Simulation summary

Crystal; Space group; System; Functional; Calculated bandgap [eV]; lab value
MgZrN2; -; (001) film, about 11 Å thick ({11-20} on the underlying hexagonal axes); HSEsol; 2.55; -
Gd2S3-type Y2O3; Pnma; (001) surface, 6.4 Å film; GW (G0W0 from PBE); 5.37; bulk Y2O3 (Ia-3): optical gap 5.61 eV (polycrystal, Tauc analysis of the UV absorption edge)
(100) YScGa surface; #129; thickness t = 10.6 Å; HSE; 0.00; -
SrNi2F6; #162; -; HSE; 6.33; -